formula & space group & theory & remark & result & measured \\
\hline
Cs2Yb2SbP & P4mm & HSE06 & - & calculated direct gap E$_{g}$^dir 1.72 eV; calculated band gap with SOC 1.11 eV; calculated min. direct gap (incl. SOC) 1.17 eV & - \\
C9H11CdClN6O & P-1 & HSE06 & - & calculated direct gap E$_{g}$^dir 4.52 eV; calculated band gap with SOC 4.50 eV & - \\
Tl2UO2S2 & C2/m & HSE06 & - & calculated direct gap E$_{g}$^dir 2.16 eV; calculated band gap with SOC 1.54 eV; calculated min. direct gap (incl. SOC) 2.01 eV & - \\
Fr$_{3}$Hg$_{2}$Cl$_{2}$F$_{5}$ & No. 139 & HSE06 & - & calculated direct gap E$_{g}$^dir 3.82 eV; calculated band gap with SOC 2.85 eV; calculated min. direct gap (incl. SOC) 3.54 eV & - \\
Zn$_{2}$CrF$_{6}$ & No. 14 & HSE06 & - & calculated direct gap E$_{g}$^dir 2.59 eV & - \\
NiSO4 & Pmn21 & HSE06 & - & calculated direct gap E$_{g}$^dir 5.38 eV & - \\
BiScO4 & P2/c & HSE06 & - & calculated direct gap E$_{g}$^dir 2.61 eV; calculated band gap with SOC 2.63 eV; calculated min. direct gap (incl. SOC) 2.66 eV & - \\
MgBeTe$_{2}$ & No. 122 & GW (G0W0@r2SCAN) & - & calculated direct gap E$_{g}$^dir 3.53 eV; Z factor at the valence band edge 0.79; Z factor at the conduction band edge 0.81; calculated band gap with SOC 3.28 eV; calculated min. direct gap (incl. SOC) 3.28 eV & - \\
Yb(CH3ON)2(HCO2)3 & C2 & HSE06 & - & calculated direct gap E$_{g}$^dir 4.45 eV & - \\
ScCrO3 & P213 & HSE06 & - & calculated direct gap E$_{g}$^dir 4.48 eV & - \\
RaEuF$_{5}$ & No. 15 & HSE06 & - & calculated direct gap E$_{g}$^dir 5.27 eV & - \\
LaWN3 & R3c & GW (G0W0@r2SCAN) & - & calculated direct gap E$_{g}$^dir 2.13 eV; Z factor at the valence band edge 0.75; Z factor at the conduction band edge 0.78; calculated band gap with SOC 1.80 eV; calculated min. direct gap (incl. SOC) 2.04 eV & smallest direct gap = 2.2 eV (powder), band gap = 1.2 eV (powder) \\
RbMgInAs$_{2}$ & No. 12 & HSE06 & - & calculated direct gap E$_{g}$^dir 1.30 eV; calculated band gap with SOC 1.23 eV & - \\
Ho$_{3}$Cu$_{3}$Sb$_{4}$ & No. 220 & HSE06 & 4f levels left out & calculated direct gap E$_{g}$^dir 0.70 eV; calculated band gap with SOC 0.52 eV; calculated min. direct gap (incl. SOC) 0.62 eV & - \\
monoclinic CrCePb$_2$O$_6$ & P2$_1$/c & r2SCAN+U & - & calculated direct gap E$_{g}$^dir 0.24 eV; calculated band gap with SOC 0.05 eV & - \\
YbBiBr$_{6}$ & No. 146 & r2SCAN+rVV10 & - & calculated direct gap E$_{g}$^dir 0.21 eV; calculated band gap with SOC 0.10 eV & - \\
K2LiAlP2 & Ibam & HSE06 & - & calculated direct gap E$_{g}$^dir 2.98 eV; calculated band gap with SOC 2.64 eV & - \\
elpasolite-type K2LiFeF6 & Fm-3m & HSE06 & - & calculated direct gap E$_{g}$^dir 5.12 eV & - \\
alpha-ferrous molybdate & C2/m & HSE06 & - & calculated direct gap E$_{g}$^dir 1.93 eV & - \\
AgNO$_{3}$ & No. 161 & r2SCAN & - & calculated direct gap E$_{g}$^dir 2.39 eV & - \\
LiMn$_{2}$(PO$_{4}$)$_{3}$ & No. 2 & r2SCAN+U & - & calculated direct gap E$_{g}$^dir 2.01 eV & - \\
WICl$_{3}$ & No. 12 & HSE06 & - & calculated direct gap E$_{g}$^dir 1.20 eV & - \\
Sr$_{2}$ZnSbO$_{6}$ & No. 87 & HSE06 & - & calculated direct gap E$_{g}$^dir 0.25 eV & - \\
TiSi$_{2}$O$_{6}$ & No. 15 & GW (G0W0@r2SCAN) & - & calculated direct gap E$_{g}$^dir 6.37 eV; Z factor at the valence band edge 0.77; Z factor at the conduction band edge 0.74 & - \\